Computed values

[PET-OMat-S (machine-learned potential)] NiCo2Ge3 [P4/mmm, No. 123]: mean atomic volume = 13 Å3/atom
[r2SCAN+D3(BJ)] Pt3ZrSe6Te2 [P3m1, No. 156]: mean atomic volume = 23 Å3/atom
[rigid-ion Morse (force field)] MnO [R-3m, No. 166], -1.2% (0001) biaxial strain: mean atomic volume = 11 Å3/atom [measured: unstrained MnO (Fm-3m): volume = 11.02 Å³/atom (diffraction)]
[SevenNet-0+D3(BJ) (machine-learned potential)] CHN5O3 [Cc]: mean atomic volume = 12 Å3/atom [measured: volume = 11.22 Å³/atom (173 K, diffraction)]
[DFT-r2SCAN] NbNaS2 [P-6m2, No. 187]: mean atomic volume = 18 Å3/atom [measured: NbNaS2 (P63/mmc): volume = 17.81 Å³/atom (diffraction)]
[DFT-PBEsol] Sn4CuNi2Co [P3m1, No. 156]: mean atomic volume = 17 Å3/atom
[MACE-MPA-0 (machine-learned potential)] Mn2Ni5Cu [I4/mmm, No. 139]: mean atomic volume = 12 Å3/atom
[PET-OMat-S+D3(BJ) (machine-learned potential)] Sr3SiO [Imma], +0.5% biaxial strain in the (100) plane: mean atomic volume = 25 Å3/atom [measured: unstrained Sr3SiO (Pnma): volume = 25.54 Å³/atom (diffraction)]